| formula | space group | system | expt. | method | calculated widest DOS gap near the Fermi level EF [eV] | calculated energy gap between occupied and unoccupied states [eV] |
|---|---|---|---|---|---|---|
| Li2H2SeO5 | P21, #4 | - | - | GGA-PBEsol | 4.152 | 4.152 |
| ordered Zr0.5Ti0.5O2 | Pnc2, #30 | - | Zr0.5Ti0.5O2 (alloy, Pbcn): band gap 3.65 eV (diffuse reflectance at room temperature) | PW91 | 3.138 | 3.138 |
| ScAlSb2 | R3m | neutral Al-on-Sb antisite (next to 3 Al and 1 Sc), 28-atom cell | - | DFT-LDA | 0.386 | 0.386 |
| ordered Cd0.5Zn0.5Te | R3m, #160 | - | - | r2SCAN meta-GGA | 1.234 | 1.234 |